First-principles data

| compound | space group | method | result | lab value |
|---|---|---|---|---|
| trigonal CTGS | P321 | vdW-DF-cx | isotropic shear modulus 38.3 GPa; isotropic Young's modulus 103 GPa; isotropic Poisson's ratio 0.341; elastic constant C11 152 GPa; elastic constant C12 75.9 GPa; elastic constant C13 77.2 GPa | C11 = 156.4 GPa (296 K, at constant electric field), C12 = 74.6 GPa (296 K, at constant electric field), C13 = 85.5 GPa (impedance and pulse-echo) |
| forsterite (Mg2SiO4) | Pnma | DFT (PBEsol) | formation energy -2.89 eV/atom | formation enthalpy = -2174 kJ/mol (298 K) |